DFT results

Pt<sub>3</sub>IrSi<sub>4</sub> in Pm, no. 6, -3% uniaxial strain along [001], other dimensions held by DFT (PBE) → density of states within about 0.2 eV of the Fermi level 0.225 states/eV per atom, energy relative to the unstrained cell 13.91 meV/atom, uniaxial stress, positive in tension -10.12 GPa
CdO in P4<sub>2</sub>/mnm, no. 136 by PET-OMat-S (machine-learned potential) → volume 17.9 Å³ per atom [observed: CdO (Fm-3m): volume = 12.95 Å³/atom (diffraction)]